Computed values

RbIrGe (space group Cmcm, orthorhombic) was studied in r2SCAN meta-GGA, where its cell volume per atom equals 33.5 Å³ per atom.
defect chalcopyrite ZnGa2Se4 was studied in r2SCAN+rVV10, where its cell volume per atom equals 23.8 Å³ per atom.
As measured, Cd2P2O7 (P-1) has a volume of 12.12 Å³/atom (292 K, diffraction). Cd2P2O7 (space group C2/m) was studied in r2SCAN meta-GGA, where its cell volume per atom equals 12.5 Å³ per atom.
Tl2Zn2O3 (space group R32, rhombohedral) was studied in r2SCAN+rVV10, where its cell volume per atom equals 18.6 Å³ per atom.
Within r2SCAN meta-GGA, CaLa2Se4 (space group I-42d, tetragonal) is found to have a cell volume per atom of 26.6 Å³ per atom.
In the lab, NpSn3 (Pm-3m) shows a volume of 24.77 Å³/atom (diffraction). Within r2SCAN meta-GGA, NpSn3 (space group Pm-3m) is found to have a cell volume per atom of 25.6 Å³ per atom.
Within HSE06+D3, Zn2TaN3 (space group Cmc2_1, orthorhombic) is found to have a cell volume per atom of 12.3 Å³ per atom.
Rh7Si6Te8 (space group P2_1/c, monoclinic) was studied in r2SCAN+rVV10, where its cell volume per atom equals 19.4 Å³ per atom.
ThCoP (space group Pnma, orthorhombic) was studied in r2SCAN meta-GGA, where its cell volume per atom equals 18.2 Å³ per atom.
Measurements on Gd2CCl2 (P-3m1) find a volume of 23.20 Å³/atom (diffraction). 1T-Gd2CCl2 was studied in r2SCAN+rVV10, where its cell volume per atom equals 22.4 Å³ per atom.
Within r2SCAN+rVV10, WTe2 (space group Pmn2_1, orthorhombic) is found to have a cell volume per atom of 26.3 Å³ per atom.
Within r2SCAN meta-GGA, LaYHf2Be5 (space group P-3m1) is found to have a cell volume per atom of 17.8 Å³ per atom.
TlMgCl3 (space group Pnma, orthorhombic) was studied in r2SCAN+rVV10, where its cell volume per atom equals 24.1 Å³ per atom.
Within r2SCAN meta-GGA, Cs4Li3F7 (space group C2/c) is found to have a cell volume per atom of 19.8 Å³ per atom.
CaAl2S4 (space group Fd-3m, cubic) was studied in r2SCAN+rVV10, where its cell volume per atom equals 20.8 Å³ per atom.
Ba4BeZnP4 (space group I222, orthorhombic) was studied in r2SCAN+rVV10, where its cell volume per atom equals 27.4 Å³ per atom.
Within r2SCAN meta-GGA, RbLuSnO4 (space group Pnma, orthorhombic) is found to have a cell volume per atom of 14.3 Å³ per atom.
Within r2SCAN meta-GGA, MgReF6 (space group R-3, rhombohedral) is found to have a cell volume per atom of 13.2 Å³ per atom.
Experiment gives Ag2HfS3 (Cmce) a volume of 20.21 Å³/atom (diffraction). Within r2SCAN meta-GGA, Ag2HfS3 (space group Cmce, orthorhombic) is found to have a cell volume per atom of 20.3 Å³ per atom.
Within GGA-PBE, Co3BeGa2 (space group P-3m1) is found to have a cell volume per atom of 11.0 Å³ per atom.
Experimentally, As4O6 (Fd-3m) has a volume of 16.97 Å³/atom (295 K, diffraction). arsenolite (As4O6) (space group Fd-3m) was studied in r2SCAN meta-GGA, where its cell volume per atom equals 17.6 Å³ per atom.
When Hg2GeO4 (Fddd) is measured, the volume is 14.35 Å³/atom (diffraction). Within r2SCAN meta-GGA, Hg2GeO4 (space group C2/c, monoclinic) is found to have a cell volume per atom of 15.3 Å³ per atom.
Within GGA-PBEsol, CeNiGa (space group P-62m, hexagonal) is found to have a cell volume per atom of 17.4 Å³ per atom.
In the lab, PrFeSi2 (Cmcm) shows a volume of 17.55 Å³/atom (diffraction). PrFeSi2 (space group P2_1/m, monoclinic) was studied in r2SCAN meta-GGA, where its cell volume per atom equals 17.9 Å³ per atom.
Measurements on NbS2Cl2 (C2/m) find a volume of 21.90 Å³/atom (diffraction). NbS2Cl2 (space group C2/m, monoclinic) was studied in r2SCAN+rVV10, where its cell volume per atom equals 21.6 Å³ per atom.
Within r2SCAN meta-GGA, ZrGaSi (space group Cmcm, orthorhombic) (spin polarization neglected) is found to have a cell volume per atom of 17.4 Å³ per atom.
Within GGA-PBE, Sr2BiTaO6 (space group R3) is found to have a cell volume per atom of 15.6 Å³ per atom.
Within r2SCAN meta-GGA, TbZrNi2Sb2 (space group R3m) is found to have a cell volume per atom of 20.1 Å³ per atom.
Within r2SCAN meta-GGA, Ac2PtGe (space group Amm2, orthorhombic) is found to have a cell volume per atom of 29.3 Å³ per atom.
Within r2SCAN meta-GGA, CsLiY2O4 (space group P6_3/mmc, hexagonal) is found to have a cell volume per atom of 15.2 Å³ per atom.
AgV2SbO8 (space group C2/m) was studied in DFT-LDA, where its cell volume per atom equals 13.8 Å³ per atom.
NdNi2P2 (space group I4/mmm, tetragonal) was studied in r2SCAN meta-GGA, where its cell volume per atom equals 14.8 Å³ per atom.